compound; symmetry; system; functional; volume [Å³/atom]; experiment
c-BN; -; (001)-plane biaxial strain: +3%; r²SCAN; 6; unstrained BN (F-43m): volume = 5.91 Å³/atom (diffraction)
galena (PbS); Fm-3m; started as Pmmn; LDA; 25; volume = 25.98 Å³/atom (200 K, diffraction)
TaRuAl2; I-4m2; -; r²SCAN; 15; -
zinc-blende Sn0.5Ge0.5; -; (001)-plane biaxial strain: +1.5%; r²SCAN; 29; -
hexagonal close-packed Ag; -; hexagonal close-packed starting structure; PET-OMAD-S (machine-learned potential); 17; volume = 17.81 Å³/atom (diffraction)
CdPb2Te3; P-3m1; -; PBEsol; 31; -
B2 AlRu; Pm-3m; at a pressure of 10 GPa; PBE; 13; AlRu (Pm-3m) at ambient pressure: volume = 13.39 Å³/atom (diffraction)
rock-salt IK; -; at a pressure of 3 GPa; RPBE; 41; IK (Fm-3m) at ambient pressure: volume = 44.09 Å³/atom (diffraction)